DFT results

TeSe₃O₁₂ [P-1, triclinic] by MACE-MPA-0+D3(BJ) (machine-learned potential) -> V/N 10.9 A^3/atom
AlInGaPSb₂ [C222₁, orthorhombic] by DFT (PBEsol) -> V/N 27.4 A^3/atom
Nb₃WS₄Se₄ [Cm, monoclinic] by PBE+D3(BJ) -> V/N 19.6 A^3/atom
SnSiO₄ [P2, monoclinic] by rigid-ion Morse (force field) -> V/N 16.9 A^3/atom
InGaP₂ [P3m1, trigonal] by PET-OMat-S+D3(BJ) (machine-learned potential) -> V/N 22.9 A^3/atom
magnesium [Cmcm, orthorhombic] by DFT (PBE) -> V/N 22.9 A^3/atom; vs measured: Mg (P63/mmc): volume 23.79 Å³/atom (diffraction)
In₄AlGaP₃As₃ [Cm, monoclinic] by PET-OMat-S+D3(BJ) (machine-learned potential) -> V/N 25.1 A^3/atom
ThAl₃ [P6₃/mmc, hexagonal] by r²SCAN+SOC -> V/N 21.2 A^3/atom
CdI2-type magnesium iodide by PET-OMAD-S+D3(BJ) (machine-learned potential) -> V/N 31.0 A^3/atom; vs measured: volume 34.18 Å³/atom (150 K, diffraction)
PtPdAuIn [Pmm2] by PET-MAD-S 1.6 (machine-learned potential) -> V/N 16.9 A^3/atom
LaPdGa₃ [I-4m2, tetragonal] by DFT (LDA) -> V/N 18.7 A^3/atom
NaTl-type LiZn by PET-MAD-S 1.6 (machine-learned potential) -> V/N 14.2 A^3/atom; vs measured: volume 15.14 Å³/atom (diffraction)
WMoSe₄ [Pmmn, orthorhombic] by PET-OMat-S+D3(BJ) (machine-learned potential) -> V/N 19.9 A^3/atom
cesium [Im-3m, cubic] by WC (remark: doubtful: the pseudopotential, basis or grid may have caused an error) -> V/N 80.6 A^3/atom; vs measured: volume 111.66 Å³/atom (78 K, diffraction)
MgCd₂Te₃ [Cm, monoclinic] by PET-MAD-S 1.6 (machine-learned potential) -> V/N 34.6 A^3/atom
gamma-copper(I) chloride by PBE+SOC -> V/N 19.9 A^3/atom; vs measured: volume 19.90 Å³/atom (diffraction)
NbV2B3 [I4/mmm] by PET-OMat-S (machine-learned potential) -> V/N 10.8 A^3/atom
D019 trititanium aluminide by EAM (force field) -> V/N 17.2 A^3/atom; vs measured: volume 16.72 Å³/atom (300 K, diffraction)
Cd₃STe₂ [Cm, monoclinic] by DFT (PBE) -> V/N 32.6 A^3/atom
TaSn₂S₅Se [Cm, monoclinic] by PBE+D3(BJ) -> V/N 22.9 A^3/atom
zinc-blende gallium nitride [F-43m, cubic] by DFT (PBE) -> V/N 11.8 A^3/atom; vs measured: GaN (P63mc): volume 11.52 Å³/atom (diffraction)
Cs₂AlGaS₄ [C2, monoclinic] by DFT (LDA) -> V/N 28.4 A^3/atom
AlRu [R-3m, rhombohedral] by DFT (PBE) -> V/N 13.7 A^3/atom; vs measured: AlRu (Pm-3m): volume 13.39 Å³/atom (diffraction)
Na₆ZnSe₂S₂ [Cmc2₁, orthorhombic] by DFT (PBEsol) -> V/N 22.6 A^3/atom